Calculated properties

When Zn2Cd2S3Se (Pmm2) is calculated with MACE-MPA-0 (machine-learned potential), the lowest Γ-point phonon frequency excluding acoustic modes (imaginary reported as negative) is 50.44 cm-1.
We ran r²SCAN on Te3MoO12 (Pmmm) (on the lattice of W3MoO12) and found that its electronic DOS in a window of about ±0.4 eV centered on the Fermi energy is 0.269 states/eV per atom.
We ran PET-MAD-S 1.6 (machine-learned potential) on Sr5PbTe6 (P-31m) and found that its ΔH<sub>f</sub> is -1.75 eV atom⁻¹.
We ran LDA on cubic Cs<sub>2</sub>H<sub>6</sub>Si (No. 225) and found that its cell volume per atom is 15.3 Å³/atom.
When cubic Cl (No. 217) is calculated with GLLB-SC, the hole effective mass (harmonic mean over directions) is 3.508 m₀.
When Ru5InAl4 (P4/mmm) is calculated with r²SCAN, the elastic modulus C<sub>33</sub> is 315.7 GPa, the elastic modulus C<sub>44</sub> is 128.3 GPa, the Poisson's ratio (Hill) is 0.285, the v<sub>L</sub> (polycrystal) is 6.369 km s⁻¹, the v<sub>t</sub> (polycrystal) is 3.490 km s⁻¹ and the θ<sub>D</sub> from the mean sound velocity is 481.8 K.
We ran r²SCAN on CuAuSn8 (C222) (+0.8% biaxial strain in the (010) plane) and found that its longest Au–neighbour distance in the first coordination sphere is 2.900 Å and its strain perpendicular to the (010) plane is -1.317 %.
When monoclinic B<sub>3</sub>Nb<sub>2</sub>V<sub>2</sub> (No. 12) (at the lattice parameters of Nb<sub>2</sub>V<sub>2</sub>C<sub>3</sub>) is calculated with r²SCAN, the electronic DOS in a window of about ±0.2 eV centered on the Fermi energy is 0.366 states/eV per atom.
When trigonal B<sub>2</sub>Se<sub>3</sub> (No. 152) is calculated with PBE0@PBE, the calculated bandgap is 3.23 eV.
When tetragonal Sb<sub>2</sub>SeSr<sub>4</sub> (No. 139) is calculated with vdW-DF2, the lowest Γ-point phonon frequency excluding acoustic modes (imaginary reported as negative) is -42.31 cm-1.
When C2H14F4O5SeZr (P-1) is calculated with HSE06+D3(BJ), the ΔH<sub>f</sub> is -1.30 eV atom⁻¹.
We ran HSE on CuAgGa2S3Te (Cm) (remark: doubtful: two programs disagree under PBEsol) and found that its lattice parameter along the a axis is 7.643 Å and its avg. NN distance at the Ga site (3 neighbors) is 2.325 Å.
When orthorhombic Ge<sub>2</sub>Pd<sub>5</sub>Sr (No. 71) is calculated with TASK, the calculated bandgap is 0.00 eV.
We ran r²SCAN on hexagonal NdRh₆Ge₄ (P6̄m2) (pressurized to 8 GPa) and found that its lattice parameter along the a axis is 7.075 Å, its c-axis lattice parameter is 3.814 Å, its density is 10.57 g/cm3, its mean nearest-neighbour (NN) spacing is 2.504 Å, its minimum distance from Ge to its nearest neighbors is 2.445 Å and its longest Ge–neighbour distance in the first coordination sphere is 2.518 Å. In the lab, NdRh6Ge4 (P-6m2) at ambient pressure shows a = 7.144 Å (single crystal, single-crystal X-ray diffraction).
When monoclinic C<sub>24</sub>Cl<sub>16</sub>N<sub>2</sub> (No. 14) is calculated with HSE06+D3(BJ) (remark: doubtful: it includes the strain energy of another functional's geometry), the ΔH<sub>f</sub> is 0.02 eV atom⁻¹.
We ran r²SCAN on Ge3Si3C2 (Pm) and found that its electronic DOS in a window of about ±0.2 eV centered on the Fermi energy is 0.126 states/eV per atom.
When W3Se2Te4 (P3m1) (+0.8% uniaxial strain along [1-100]) is calculated with rev-vdW-DF2, the conduction-band effective mass is 0.45 m₀.
When γ''-NbNi<sub>3</sub> (+2% axial strain along [001] at fixed cross-section) is calculated with GGA-PBEsol, the electronic DOS in a window of about ±0.2 eV centered on the Fermi energy is 0.420 states/eV per atom, the mean Fermi velocity ⟨v<sub>F</sub>⟩ is 4.002 10⁵ m/s, the ΔE vs. the undeformed cell is 4.510 meV per atom and the uniaxial stress σ (positive in tension) is 6.490 GPa.
We ran AM05 on triclinic AgMnO<sub>2</sub> (No. 2) and found that its magnetic moment is 0.00 μB/atom.
When tetragonal Fe<sub>4</sub>Ni (No. 87) is calculated with GGA-PBEsol, the lattice parameter along the a axis is 6.259 Å, the c-axis lattice parameter is 2.835 Å, the density is 8.435 g/cm3 and the mean nearest-neighbour (NN) spacing is 2.428 Å.
When a two-dimensional crystal of AsO<sub>6</sub>SbU (in-plane strain: +2%, biaxial) is calculated with HSE, the mean nearest-neighbour (NN) spacing is 1.822 Å, the thickness t measured between outermost atomic centres is 3.371 Å, the minimum distance from U to its nearest neighbors is 1.744 Å and the longest U–neighbour distance in the first coordination sphere is 1.753 Å.
When SnZn4O5 (Immm) is calculated with LDA, the electronic DOS in a window of about ±0.2 eV centered on the Fermi energy is 0.062 states/eV per atom.
When CaY3Al8 (R3m) is calculated with PET-OMAD-S (machine-learned potential), the ΔH<sub>f</sub> is -0.49 eV atom⁻¹.
When triclinic AgHg<sub>2</sub>InS<sub>2</sub>Se<sub>2</sub> (No. 1) is calculated with PET-OMat-S (machine-learned potential), the ΔH<sub>f</sub> is -0.29 eV atom⁻¹.
We ran GGA-PBEsol on triclinic Cu<sub>2</sub>Se<sub>2</sub>SnTe<sub>2</sub>Zn (No. 1) and found that its lattice parameter along the a axis is 5.872 Å, its b lattice parameter is 5.881 Å, its c-axis lattice parameter is 7.167 Å, its density is 5.952 g/cm3 and its mean nearest-neighbour (NN) spacing is 2.466 Å.
When Ga<sub>2</sub>O<sub>4</sub>Zn spinel (biaxially strained by +1.5% in the (001) plane) is calculated with GFN1-xTB (tight binding), the ΔE vs. the undeformed cell is 1.554 meV per atom and the mean in-plane stress σ<sub>∥</sub> (positive = tensile) is 1.384 GPa.
When monoclinic As<sub>3</sub>PbZn<sub>2</sub> (No. 8) is calculated with r²SCAN, the avg. NN distance at the Pb site (4 neighbors) is 2.709 Å.
When triclinic C<sub>7</sub>H<sub>3</sub>ClN<sub>2</sub>O<sub>2</sub> (No. 2) (+2.25% biaxial (001) strain at constant perpendicular cell length) is calculated with rVV10, the ΔE vs. the undeformed cell is 0.895 meV per atom and the mean in-plane stress σ<sub>∥</sub> (positive = tensile) is 0.468 GPa.
We ran GGA-PBEsol on cubic BaGeHgSr (No. 216) and found that its Poisson's ratio (Hill) is 0.244, its v<sub>L</sub> (polycrystal) is 3.095 km s⁻¹, its v<sub>t</sub> (polycrystal) is 1.800 km s⁻¹ and its θ<sub>D</sub> from the mean sound velocity is 189.4 K.
We ran PET-OMat-S (machine-learned potential) on tetragonal MoNb<sub>2</sub>Ti (No. 123) and found that its cell volume per atom is 17.3 Å³/atom.
When rhombohedral Al<sub>2</sub>AsP (No. 160) is calculated with GGA-PBEsol (remark: doubtful: it relaxed to a cell whose proportions differ from the given one's by over 8%), the elastic modulus C<sub>13</sub> is 42.22 GPa, the elastic modulus C<sub>33</sub> is 153.3 GPa, the elastic modulus C<sub>44</sub> is 37.39 GPa, the Poisson's ratio (Hill) is 0.273, the empirically estimated Vickers hardness is 6.413 GPa and the v<sub>L</sub> (polycrystal) is 6.658 km s⁻¹.
We ran LDA on Ag4Ni5 (I4/mmm) and found that its electronic DOS in a window of about ±0.2 eV centered on the Fermi energy is 1.221 states/eV per atom, its spin polarization ratio near the Fermi energy is -53.33 % and its maximum local spin moment is 0.535 Bohr magnetons.